Calculations on GeSi$_{5}$ (space group I$\bar{4}$m2) ((001) in-plane biaxial strain of -1.5%) with PBE yield a lowest optical phonon at the zone centre (negative if imaginary) of 109.6 cm⁻¹.
Calculations on rock-salt ScS (space group Fm-3m) (-1% biaxial strain in the (001) plane) with WC yield a computed band gap of 0.00 eV. When unstrained ScS (Fm-3m) is measured, the band gap is 0 eV (a metal, no gap).
With PBE, we obtain for OsFe$_{2}$Pt (space group P4/mmm) a density of states within about 0.4 eV of the Fermi level of 0.987 states/eV per atom and a largest spin moment on one atom of 2.411 μB.
With PBEsol, we obtain for CsSi (space group I4$_{1}$/acd) a volume of 35.7 Å³ per atom. In experiments on CsSi (P-43n), the volume is 38.53 Å³/atom (293 K, diffraction).
With PET-OMat-S (machine-learned potential), we obtain for GeSb4Te4 (space group P-3m1) (remark: doubtful: it includes the strain energy of another functional's geometry) a formation energy of -0.08 eV per atom.
Calculations on Na2V2CrO7 (space group P-421m) with PBE+U yield a largest spin moment on one atom of 3.610 μB.
With PBE, we obtain for CaLaScO4 (space group I4mm) (remark: doubtful) a hole mass (harmonic mean over directions) of 0.934 m_e.
With PBEsol, we obtain for Pb$_{5}$HgS$_{3}$Te$_{3}$ (space group P3m1) a volume of 36.4 Å³ per atom.
With LDA, we obtain for an atomically thin sheet of HfNbS$_{4}$ (+2% in-plane biaxial strain) a density of states within about 0.2 eV of the Fermi level of 0.489 states/eV per atom.
Calculations on In8P3As2Sb3 (space group Pm) (+1.5% biaxial strain in the (100) plane) with SevenNet-0 (machine-learned potential) yield a volume of 31.3 Å³ per atom.
Calculations on LaSbN$_{2}$I$_{2}$ (space group Pmm2) with rev-vdW-DF2 (remark: doubtful) yield a density of states within about 0.2 eV of the Fermi level of 0.297 states/eV per atom.
With MACE-MPA-0 (machine-learned potential), we obtain for HfVN$_{2}$ (space group P4/mmm) ([100] axis strained uniaxially by -3.6%) (remark: not the ground state) a volume of 10.3 Å³ per atom.
With PBE, we obtain for a sheet of HfSSe an ionization energy of 5.67 eV.
With PBE0@PBE, we obtain for WO3 (space group Pm-3m) (+3% uniaxial strain along [111], other dimensions held) a computed band gap of 2.71 eV. Experiment gives unstrained WO3 (P21/c) a band gap of 2.76 eV.
With LDA, we obtain for PdNi$_{3}$SiGe$_{3}$ (space group Pm) (remark: doubtful: it includes the strain energy of another functional's geometry) a formation energy of -0.44 eV per atom.
With PBEsol, we obtain for Li2Eu (space group Fd-3m) a volume of 26.6 Å³ per atom.
With PBE, we obtain for CaCu5-type LaCo5 (space group P6/mmm) (-0.75% biaxial strain in the (0001) plane) a magnetic moment of 1.14 μB per atom. In experiments on unstrained LaCo5 (P6/mmm), the saturation moment per atom is 1.21 μB.
Calculations on Cu$_{2}$FCl (space group P4/mmm) with PBEsol yield a density of 5.659 g/cm³, a mean distance to the nearest neighbour of 2.229 Å, a lattice constant a of 3.457 Å, a lattice constant c of 4.459 Å and a mean distance from the Cu site to its 6 nearest neighbours of 2.373 Å.
Calculations on Ga$_{2}$PAs (space group P3m1) with HSE06 yield a computed smallest direct gap of 1.560 eV. In the lab, GaP0.5As0.5 (alloy, F-43m) shows a smallest direct gap of 2.04 eV (polycrystal, 1e+17 carriers per cm³, 300 K, electroreflectance).
With PBE, we obtain for Co5Cu3 (space group P-6m2) (+2.4% biaxial strain in the (0001) plane, other dimensions held) a mean distance to the nearest neighbour of 2.517 Å, a shortest distance from Cu to its first shell of neighbours of 2.575 Å and a longest distance from Cu to its first shell of neighbours of 2.614 Å.
With PET-OMat-S (machine-learned potential), we obtain for Fe$_{2}$Pt$_{2}$Ni (space group I4mm) a bulk modulus of 192 GPa.
With r²SCAN, we obtain for AlSb (space group R$\bar{3}$m) a density of states within about 0.2 eV of the Fermi level of 0.500 states/eV per atom and a mean Fermi velocity of 14.10 10⁵ m/s.
Calculations on MgCdSn$_{2}$O$_{6}$ (space group R3) ((0001) in-plane biaxial strain of +2%) with PBEsol yield a volume of 12.4 Å³ per atom.
With LDA, we obtain for cubic CsSnBr$_{3}$ ((110) in-plane biaxial strain of +0.5%) an energy relative to the unstrained cell of 0.227 meV/atom and a mean in-plane stress, positive in tension of 0.193 GPa.
With r²SCAN, we obtain for Sr2HgB2O6 (space group R-3m) (-1% biaxial strain in the (0001) plane) a volume of 13.0 Å³ per atom.
Calculations on In$_{2}$Ga$_{2}$SSe$_{3}$ (space group P3m1) ((0001)-plane biaxial strain: +4.5%, cell clamped out of plane) with PBE+D3(BJ) yield a mean distance to the nearest neighbour of 2.587 Å, a shortest distance from S to its first shell of neighbours of 2.571 Å and a longest distance from S to its first shell of neighbours of 2.571 Å.
With PBE+D3, we obtain for CaTlBi (space group F$\bar{4}$3m) a mean Fermi velocity of 6.025 10⁵ m/s.
Calculations on rhombohedral CdTiO$_{3}$ ((0001) in-plane biaxial strain of -1%) with MACE-MPA-0 (machine-learned potential) yield an energy relative to the unstrained cell of 2.374 meV/atom and a mean in-plane stress, positive in tension of -3.131 GPa.
Calculations on Cu$_{2}$FeSiTe$_{4}$ (space group Fmm2) ((001) in-plane biaxial strain of +1.6%) with PBE0 yield a magnetic moment of 0.00 μB per atom.
With r²SCAN, we obtain for Li$_{2}$TaNbO$_{6}$ (space group C2) a formation energy of -2.85 eV per atom.
Calculations on Cd2HgSTe2 (space group Imm2) with WC yield a computed band gap of 0.00 eV.
Calculations on NaAlS$_{2}$ (space group I4$_{1}$/amd) with PBE yield a computed smallest direct gap of 2.517 eV.